## Sc$_{3}$Sn$_{3}$Si$_{2}$ (space group P$\bar{6}$2m)
r2SCAN results
cell parameter a: 7.089 Å
c: 3.880 Å
volumetric mass density: 5.380 g/cm^3
average nearest-neighbour interatomic distance: 2.777 Å
shortest Sc–neighbor distance in the first coordination shell: 2.912 Å
maximum first-shell Sc–neighbour separation r$_{max}$: 3.149 Å

## C$_{10}$H$_{6}$Tl$_{2}$F$_{4}$N$_{4}$ (space group C2/m)
HSE06+BSE results
electron–hole binding energy of the lowest direct excitonic state: 1.208 eV

## TiFe2Ga (space group Fm-3m)
r2SCAN results
remark: doubtful
volumetric mass density: 7.202 g/cm^3
average nearest-neighbour interatomic distance: 2.580 Å
cell parameter a: 5.958 Å
mean distance between the iron site and the 8 closest atoms: 2.580 Å
measured: a = 5.854 Å (diffraction)

## Y3FeGa5 (space group P-62m)
SevenNet-l3i5 (machine-learned potential) results
bulk modulus B: 74 GPa

## Fe$_{2}$Pt (space group P$\bar{3}$m1)
PBEsol results
electronic density of states near the Fermi level (within about 0.2 eV): 1.225 states/eV per atom
spin polarisation near the Fermi level: -75.65 %
maximum spin magnetic moment on a single atom: 2.879 μ_B

## GeSe$_{3}$ (space group P2$_{1}$/m), biaxially strained by -0.8% in the (001) plane
rev-vdW-DF2 results
mean atomic volume: 24.5 A^3/atom

## L21 VFe$_{2}$Al, biaxially strained by +1% in the (001) plane
LDA results
mean atomic volume: 11.0 A^3/atom

## HgSnSeTe (space group P3m1)
rVV10 results
mean atomic volume: 34.2 A^3/atom

## ZrTiIr$_{4}$Cu$_{2}$ (space group P4/mmm), biaxially strained by -2% in the (100) plane
PBEsol results
electronic density of states near the Fermi level (within about 0.4 eV): 0.710 states/eV per atom
strain energy per atom: 13.69 meV/atom
mean in-plane stress (negative in compression): -7.675 GPa

## Nb$_{3}$CoNi$_{2}$Si$_{3}$ (space group P3m1), biaxially strained by -1% in the (0001) plane
LAK results
remark: doubtful: the average over energy may be far from the value at the Fermi level itself, and can even change the other way
electronic density of states near the Fermi level (within about 0.2 eV): 0.478 states/eV per atom

## Hf$_{3}$Br$_{2}$Cl$_{4}$ (space group P3m1)
SevenNet-0+D3(BJ) (machine-learned potential) results
mean atomic volume: 22.3 A^3/atom

## Cs$_{3}$KPd$_{2}$H$_{4}$ (space group Amm2)
r2SCAN results
lowest optical-branch frequency at the BZ center (negative for an imaginary mode): 28.28 cm^-1

## Na$_{4}$ZnSb$_{2}$ (space group R$\bar{3}$m)
SOGGA results
harmonic mean of the directional hole effective masses: 0.533 mₑ

## strontium zinc oxide (space group R$\bar{3}$m), biaxially strained by -2% in the (10$\bar{1}$0) plane
vdW-DF2 results
electron effective mass: 0.50 mₑ

## YSiGe (space group P6$_{3}$/mmc)
r2SCAN results
mean atomic volume: 20.4 A^3/atom

## Ca$_{4}$SiGe$_{3}$ (space group Cm)
PBEsol results
remark: without LO-TO splitting
maximum zone-center phonon frequency (no LO-TO splitting): 303 cm^-1

## InAlPSb (space group P$\bar{4}$m2)
r2SCAN results
remark: without LO-TO splitting
maximum zone-center phonon frequency (no LO-TO splitting): 382 cm^-1

## anti-K2NiF4-type Ca$_{4}$Bi$_{2}$O, +2.4% [001]/[100] shear strain
HSE06 results
theoretical E$_{g}$ (direct): 1.810 eV
harmonic mean of the directional hole effective masses: 0.217 mₑ
strain energy per atom: 1.308 meV/atom
shear component of the stress tensor: 0.653 GPa

## Y$_{6}$In$_{3}$O$_{2}$ (space group I4/mmm), biaxially strained by +0.8% in the (001) plane
HSE06 results
theoretical E$_{g}$: 0.00 eV

## Cs$_{2}$LiCrBr$_{6}$ (space group P$\bar{3}$m1), uud spin arrangement
HSE06 results
magnetic moment per atom: 0.10 μB/atom

## TiRuCoCu (space group Pmmm)
MACE-MPA-0 (machine-learned potential) results
remark: doubtful: it relaxed to a cell whose proportions differ from the given one's by over 8%; without LO-TO splitting
maximum zone-center phonon frequency (no LO-TO splitting): 247 cm^-1

## STe$_{2}$ (space group Fmm2)
rev-vdW-DF2 results
remark: doubtful
electronic density of states near the Fermi level (within about 0.4 eV): 0.366 states/eV per atom

## Cu3Au-type PtNi$_{3}$, under uniaxial strain of +1.5% in the [110] direction
optPBE-vdW results
theoretical E$_{g}$: 0.00 eV

## K$_{2}$CdH$_{4}$ (space group I4/mmm)
LDA results
remark: doubtful
harmonic mean of the directional hole effective masses: 0.314 mₑ